DFT results

[PET-OMAD-S (machine-learned potential)] La2PSe (R-3m): G_VRH = 30.72 GPa, VRH Young's modulus = 80.09 GPa, second-order elastic constant C11 = 104.1 GPa, second-order elastic constant C12 = 43.91 GPa, second-order elastic constant C13 = 54.11 GPa, second-order elastic constant C33 = 99.12 GPa
[DFT (PBEsol)] AcScTeO6 (P312), +2% uniaxial strain along [0001]: computed band gap E_g = 2.90 eV
[r²SCAN+D3(BJ)] CdSb2S4 (C2/m): hole eff. mass (directional harmonic avg.) = 0.759 m_0, maximum zone-centre phonon frequency ω_max of the modelled cell = 330.2 cm-1
[HSE06 hybrid DFT] ordered Cd0.25Zn0.75S0.75Te0.25 (P3m1), uniaxial ε_[1-100] = +1.5%, ε_⊥ = 0: computed minimum vertical band gap = 1.096 eV, strain-induced change in total energy = 1.547 meV atom⁻¹, uniaxial stress (tension positive) = 1.391 GPa
[DFT (PBEsol)] Hf2BiNaO6 (R3): computed minimum vertical band gap = 3.262 eV
[r²SCAN0] ordered In0.75Al0.25P0.75Sb0.25 (Pmm2): V/N = 26.0 A^3/atom
[r²SCAN+D3(BJ)-ATM] Ba2LaTaO6 (R-3), -3% biaxial strain in the (0001) plane: V/N = 15.8 A^3/atom
[DFT-LDA] AgNaF2 (R-3m): V/N = 13.8 A^3/atom
[PET-MAD-S 1.6 (machine-learned potential)] Ta2Mo5 (I4/mmm) (remark: without LO-TO splitting): ω_max(Γ) = 226 cm-1
[HISS] Pb2RuBaO6 (R-3): computed band gap E_g = 0.00 eV
[SevenNet-0 (machine-learned potential)] Na2SiTeO6 (R3): formation energy from the elements = -1.84 eV/atom
[rev-vdW-DF2] Pd2La2GeAs (P-6m2): computed band gap E_g = 0.00 eV
[DFT (PBEsol)] BiIr2Ti2Sb (P-4m2), in the unit cell of Hf2Ir2BiSb (remark: without LO-TO splitting): ω_max(Γ) = 235 cm-1
[DFT-LDA] hexagonal gallium(II) sulfide: V/N = 20.7 A^3/atom; vs measured: volume = 21.57 Å³/atom (diffraction)
[r2SCAN meta-GGA] Al5GaN3P3 (P3m1): formation energy from the elements = -0.82 eV/atom
[GW (G₀W₀@HSE06)] MgCd2WO6 (R3), +3% shear strain between [0001] and [11-20]: computed band gap E_g = 4.22 eV
[DFT (PBEsol)] BiCo4In4Sb3 (P-43m), under uniaxial strain of -1% in the [110] direction: DOS within ~0.4 eV of E_F = 0.741 states/eV per atom, strain-induced change in total energy = 0.642 meV atom⁻¹, uniaxial stress (tension positive) = -1.022 GPa
[DFT (PBEsol)] Ta6CN2 (P-31m): DOS within ~0.2 eV of E_F = 0.318 states/eV per atom, G_VRH = 145.5 GPa, VRH Young's modulus = 375.4 GPa, second-order elastic constant C11 = 477.0 GPa, second-order elastic constant C12 = 202.1 GPa, second-order elastic constant C13 = 206.1 GPa
[r2SCAN meta-GGA] B5N4Sb (I-4m2): density = 4.680 g/cm3, average nearest-neighbor distance ⟨d_NN⟩ = 1.676 Å, a = 2.610 Å, lattice parameter c = 24.15 Å, average of the 4 shortest interatomic distances from the Sb site = 2.610 Å
[DFT (PBEsol)] SnAlPt (F-43m): V/N = 19.4 A^3/atom
[r2SCAN meta-GGA] Cs4TlCl5 (I4), -1.2% uniaxial strain along [100]: static k value = 7.9
[optB88-vdW] Sn4TiS4Se6 (P3m1): formation energy from the elements = -0.53 eV/atom
[r2SCAN meta-GGA] Pd2Au3NiCr2 (Fmmm): bulk modulus B = 153 GPa
[r²SCAN+SOC] LaAuCu4 (F-43m): V/N = 15.8 A^3/atom